{"compound": "GaO3Sc", "space_group": "P6_3cm, No. 185", "method": "HSE06", "calculated band gap [eV]": 4.95}
{"compound": "CuRbTe2", "space_group": "P4/nmm, No. 129", "method": "HSE06", "calculated band gap [eV]": 0.00}
{"compound": "Ag2TiTeO6", "space_group": "R3", "method": "HSE06", "calculated band gap [eV]": 2.64}
{"compound": "Cs2GeSe3", "space_group": "C2/m, No. 12", "method": "HSE06+D3", "calculated band gap [eV]": 2.69}
{"compound": "delafossite CuGaO2", "space_group": "R-3m", "method": "HSE06", "calculated band gap [eV]": 2.45, "experiment": "band gap 2.55 eV (powder, optical absorption)"}
{"compound": "Bi4Ta2O11", "space_group": "P-1", "method": "an optimally tuned hybrid with spin-orbit coupling", "calculated band gap [eV]": 3.95}
{"compound": "Zn16Si15CAs16P16", "space_group": "C2", "method": "r2SCANh", "calculated band gap [eV]": 1.85}
{"compound": "CaCu4Sn2", "space_group": "I4/mcm, No. 140", "method": "r2SCAN", "calculated band gap [eV]": 0.00}
{"compound": "In2K2O6Pb", "space_group": "Cmcm, No. 63", "method": "HSE06 with spin-orbit coupling", "calculated band gap [eV]": 3.13}
{"compound": "Sn4(CO3)Cl6·H2O", "space_group": "P21/m", "method": "HSE06", "calculated band gap [eV]": 3.82}
{"compound": "ordered AlSb0.75As0.25", "space_group": "P-43m, No. 215", "method": "HSE06+D3", "calculated band gap [eV]": 1.51}
{"compound": "stannite-type CuGaS4Zn2", "method": "DD-r2SCANH with spin-orbit coupling", "calculated band gap [eV]": 2.98}
{"compound": "Ge2SiS6", "space_group": "C2/c", "method": "G0W0 with spin-orbit coupling", "calculated band gap [eV]": 3.34}
{"compound": "O9P3Y", "space_group": "Cc, No. 9", "method": "DD-RSH-CAM with spin-orbit coupling", "calculated band gap [eV]": 10.68}
{"compound": "F48ScTi7Zn8", "space_group": "R-3, No. 148", "method": "r2SCAN0", "calculated band gap [eV]": 0.83}
{"compound": "columbite MnNb2O6", "method": "r2SCAN+rVV10", "calculated band gap [eV]": 2.00}